First-principles data

| crystal | symmetry | system | theory | remark | result | measured |
|---|---|---|---|---|---|---|
| Heusler LiAg$_2$Sn | - | - | r²SCAN | - | average volume per atom 18.1 Å^3/atom | volume 17.90 Å³/atom (293 K, diffraction) |
| In$_2$GaAl$_3$As$_6$ | Cm | +2% biaxial strain in the (010) plane | HSE06@PBE | - | calculated minimum direct band gap 0.795 eV | - |
| 15R-silicon carbide | - | -1.5% biaxial strain in the (0001) plane | GFN1-xTB (tight binding) | - | directionally averaged hole effective mass (harmonic mean) 1.014 mₑ; E$_{strain}$ 8.062 meV atom⁻¹; mean in-plane stress σ$_∥$ (positive = tensile) -7.774 GPa | unstrained SiC (6H, P63mc): hole mass 1 m_e |
| SrPbTi$_2$O$_6$ | P4/mmm | +2.4% biaxial strain in the (001) plane, other dimensions held | HSE06 | - | calculated bandgap energy 3.16 eV | Pb0.5Sr0.5TiO3 (alloy): optical gap 3.55 eV (film) |
| IrPtSi$_2$ | Pmn2$_1$ | - | PBE | - | theoretical density 12.38 g/cm³; mean nearest-neighbour distance 2.417 Å; a 3.573 Å; cell parameter along the b axis 5.476 Å; c 6.083 Å; average distance from the Pt site to its 10 nearest neighbors 2.674 Å | - |
| NbSSe | - | sheet, -3% biaxial strain in its plane | PBEsol | - | mean nearest-neighbour distance 2.478 Å; vertical height h between the lowest and highest atoms 3.294 Å; shortest S–X distance (X in the first shell) 2.430 Å; longest S bond length in the first coordination shell 2.430 Å | - |
| B3P2As | I-4m2 | -0.5% uniaxial strain along [100] | r²SCAN | - | softest optical mode frequency at q = 0 (negative if unstable) 220.7 1/cm | - |
| Fe$_2$CoPd | P4/mmm | on the lattice of Fe2CoNi | PBE | doubtful | magnetic moment per atom 1.63 Bohr magnetons per atom | - |
| ordered Si$_{0.5}$Sn$_{0.5}$ | Cm | -2% uniaxial strain along [010] | PBEsol | - | longest Si bond length in the first coordination shell 2.600 Å; mean ε$_{trans}$ 0.500 % | - |
| tin dioxide (SnO$_2$) | Fddd | - | WC | doubtful: it includes the strain energy of another functional's geometry | ΔE$_f$ -1.28 eV/atom | SnO2 (tetragonal, P42/mnm): formation enthalpy -580.7 kJ/mol (298 K) |
| hafnia (HfO$_2$) | C2/m | - | r²SCAN | - | average volume per atom 14.3 Å^3/atom | HfO2 (P21/c): volume 11.53 Å³/atom (diffraction) |
| Li$_3$PS$_2$Se$_2$ | Fmm2 | -4.5% uniaxial strain along [001], other dimensions held | PBE | - | electron effective mass 0.58 mₑ | - |